First-principles data

Li2AgPb in F-43m by rev-vdW-DF2 => near-Fermi-level density of states (DOS, window half-width ≈ 0.2 eV) 0.269 states/eV per atom, average v_F 10.37 10⁵ m/s, VRH shear modulus G 15.66 GPa, Hill-averaged Young's modulus 41.49 GPa, elastic tensor component C11 45.65 GPa, elastic tensor component C12 36.28 GPa
rhombohedral Mn2FeTe3 in R-3c, (0001)-plane biaxial strain: +3% by PBEsol => lattice strain Δd/d_0 of the (0001) planes -0.653 %
tetragonal Pb3Zr2Se7 in I4/mmm by PBEsol => volume 27.6 Å³ per atom
wurtzite CdSe by PBE => volume 30.1 Å³ per atom [measured: volume = 28.05 Å³/atom (diffraction)]
lonsdaleite Si, uniaxial strain ε = -1% along [1-100] by PBEsol => volume 19.9 Å³ per atom [measured: unstrained Si (Fd-3m): volume = 20.02 Å³/atom (298 K, diffraction)]
Pt2CoGe2 in Amm2, at 2.5 GPa by PBE => cell parameter a 7.503 Å, unit cell dimension b 3.421 Å, unit-cell edge length c 11.79 Å, mass density 13.04 g/cm³, average distance from each atom to its closest neighbor 2.463 Å, average of the 10 shortest interatomic distances from the Co site 2.618 Å
orthorhombic FeNi7 in Cmmm, uniaxial strain ε = +2.4% along [001] by PET-OMat-S (machine-learned potential) => volume 11.0 Å³ per atom
In6Se5S, sheet by PBE (remark: doubtful) => ionization energy 5.96 eV
L12 Pt3Zn, uniaxial strain ε = +3% along [001] by r2SCAN => volume 14.9 Å³ per atom [measured: unstrained Pt3Zn (Pm-3m): volume = 14.75 Å³/atom (diffraction)]
rhombohedral Sc4InN5 in R-3m by LDA (VWN) => conduction-band effective mass 0.37 mₑ
orthorhombic Cs2ZnBr4 in Pnma by r2SCAN => conduction-band effective mass 0.38 mₑ
tetragonal HgBa2Ca2Pd3O8 in P4/mmm by revPBE => near-Fermi-level density of states (DOS, window half-width ≈ 0.4 eV) 0.226 states/eV per atom
B2 LaAg by PBEsol => K_0 57 GPa [measured: bulk modulus = 48.9 GPa (270 K, from measured elastic constants)]
In3P2As in I-4m2, -1.6% biaxial strain in the (100) plane by HSE06 => calculated bandgap 1.08 eV
hexagonal Na2ThF6 in P-62m by HSE06 => calculated direct band gap 9.235 eV
rhombohedral K4PI in R-3m by PBEsol => mass density 2.020 g/cm³, average distance from each atom to its closest neighbor 3.239 Å, cell parameter a 5.636 Å, unit-cell edge length c 28.18 Å, average of the 8 shortest interatomic distances from the I site 3.751 Å